Computed values

1. WSTe (P-6m2), ε = +3.6% along [11-20], all other strain components zero: PBE+D3(BJ) mean distance to the nearest neighbour 2.566 Å, shortest distance from S to its first shell of neighbours 2.439 Å, longest distance from S to its first shell of neighbours 2.467 Å
2. RbFeF4 (rubidium tetrafluoroferrate(III)) (P4/mmm): r2SCAN meta-GGA (remark: doubtful: it includes the strain energy of another functional's geometry) energy of formation -2.81 eV/atom
3. AlBN2 (P3m1), biaxially strained by -2.4% in the (0001) plane, cell otherwise fixed: SCAN energy relative to the unstrained cell 20.24 meV/atom, mean in-plane stress, positive in tension -16.81 GPa
4. indium gallium aluminum sulfide (In2GaAlS6) (P-6m2): HSE06@PBE calculated band gap 1.01 eV
5. potassium iron sulfide (KFe2S6) (Fd-3m), under 8 GPa: DFT (PBE) (remark: not the ground state) net moment 0.29 μB/atom
6. ordered Si0.5Sn0.5 (Cm): DFT (PBEsol) mean distance from the Sn site to its 4 nearest neighbours 2.674 Å
7. MgSiO3 (magnesium metasilicate) (R3c), +1.5% uniaxial deformation along [0001]: rigid-ion Morse (force field) volume 9.0 Å³/atom; vs measured: unstrained MgSiO3 (Pbca): volume 10.39 Å³/atom (diffraction)
8. Sn4P3 (tetratin triphosphide) (R-3m), +0.75% uniaxial deformation along [11-20]: DFT (PBE) lattice constant a 4.012 Å, lattice constant c 35.94 Å, density 5.618 g/cm³, mean distance to the nearest neighbour 2.734 Å, shortest distance from Sn to its first shell of neighbours 2.687 Å, longest distance from Sn to its first shell of neighbours 2.981 Å; vs measured: unstrained Sn4P3 (As3Sn4 type, R-3m): density 5.87 g/cm³ (X-ray diffraction); unstrained Sn4P3 (Bi3Se4 type, R-3m): a = 3.968 Å (XRD)
9. scandium indium aluminum nitride (Sc3In3AlN7) (Cm), biaxially strained by +3% in the (001) plane, cell otherwise fixed: DFT (PBEsol) mean electron mass 0.18 m_e
10. TaSiCSn (P3m1): r2SCAN meta-GGA volume 17.0 Å³/atom
11. ordered In0.5Ga0.5Se, 2D form: PET-OMat-S (machine-learned potential) lowest optical phonon at the zone centre (negative if imaginary) 40.43 cm⁻¹
12. WO3 (tungsten trioxide) (Cmcm), +2.4% (010) biaxial strain: DFT (PBE) volume 14.8 Å³/atom; vs measured: unstrained WO3 (P21/c): volume 13.24 Å³/atom (diffraction)
13. MnB2 (manganese diboride) (P6/mmm), +0.8% (0001) biaxial strain: DFT (PBE) density of states within about 0.4 eV of the Fermi level 0.250 states/eV per atom, largest spin moment on one atom 2.251 μB; vs measured: unstrained MnB2 (P6/mmm): ordered moment 2.6 μB (for Mn, by neutron diffraction)
14. WS2 (tungsten disulfide) (P63/mmc), +2% uniaxial deformation along [11-20]: r2SCAN+D3(BJ) volume 18.2 Å³/atom; vs measured: unstrained WS2 (P63/mmc): volume 17.68 Å³/atom (diffraction)
15. TiRuNiGa intermetallic (P4mm): PET-OMat-S (machine-learned potential) (remark: without LO-TO splitting) top optical phonon 318 cm-1
16. LaAlO3 (lanthanum aluminate) (Imma): SevenNet-0 (machine-learned potential) energy relative to the Pm-3m structure -6.50 meV/atom
17. NaCuH2O2 (C2): PBE+D4 volume 11.4 Å³/atom
18. AgBiSeTe (R3m), biaxially strained by +2.4% in the (11-20) plane, cell otherwise fixed: DFT (PBEsol) (remark: doubtful: the k-points may have missed a band edge, or a crossing of bands) mean electron mass 0.39 m_e
19. yttrium scandium gallium nitride (YSc2GaN4) (C2/m), -2.4% uniaxial deformation along [001]: DFT (PBEsol) (remark: doubtful: the gap is so narrow that the bands may be inverted) hole mass (harmonic mean over directions) 0.225 m_e
20. ordered NbS1.5Se0.5, 2D form, using the Mo2S3Se cell parameters: DFT (PBE) density of states within about 0.2 eV of the Fermi level 0.841 states/eV per atom
21. calcium silver arsenide (CaAgAs) (P63/mmc), using the CaAuAs cell parameters: SevenNet-0 (machine-learned potential) elastic constant C44 14.87 GPa
22. Ag3TaSe2Te2 (Cmm2): PBE+SOC (remark: doubtful) mean electron mass 1.04 m_e
23. ordered Si0.5Ge0.5 (P63/mmc): revPBE (remark: doubtful: it includes the strain energy of another functional's geometry) energy relative to the Imm2 structure 336.0 meV/atom
24. lithium palladium oxide (Li2PdO2) (Immm): B3LYP+D3(BJ) calculated band gap 3.41 eV